Calculated properties

CrB-type niobium monoboride (Cmcm) was studied in DFT-r2SCAN, where its V/N equals 11.4 Å³/atom. As measured, NbB (Cmcm) has a volume of 11.39 Å³/atom (diffraction).
Rb$_2$ZrCl$_4$Br$_2$ (I4/m) was studied in DFT-PBEsol, where its V/N equals 30.5 Å³/atom.
NbW (Cmmm) was studied in r2SCAN-L, where its V/N equals 16.9 Å³/atom.
Ag2CdSnS4 (Pmn21) was studied in PET-OMAD-S (machine-learned potential), where its V/N equals 23.8 Å³/atom.
Within DFT-r2SCAN, Ta$_5$RhPt$_4$ (P4/mmm) is found to have a V/N of 16.0 Å³/atom.
Within DFT-PBEsol, PdAl$_3$ (Pnma) is found to have a V/N of 16.1 Å³/atom.
Within DFT-r2SCAN, HfAuIn (I4/mmm) is found to have a V/N of 21.8 Å³/atom.
SnTiO3 (P21/m) was studied in DFT-r2SCAN, where its V/N equals 14.5 Å³/atom.
Within r2SCAN+rVV10, NaAg$_3$ZrSe$_2$S$_2$ (Cmm2) is found to have a V/N of 25.9 Å³/atom.
LiH$_2$N (C2/c) was studied in rVV10, where its V/N equals 8.2 Å³/atom. When LiH2N (I-4) is measured, the volume is 8.13 Å³/atom (diffraction).
Within DFT-PBEsol, WPd3 (I4/mmm) is found to have a V/N of 14.5 Å³/atom.
Within SevenNet-l3i5 (machine-learned potential), Ag2In3 (C2/m) (remark: doubtful: it relaxed to a cell whose proportions differ from the given one's by over 8%) is found to have a V/N of 22.8 Å³/atom.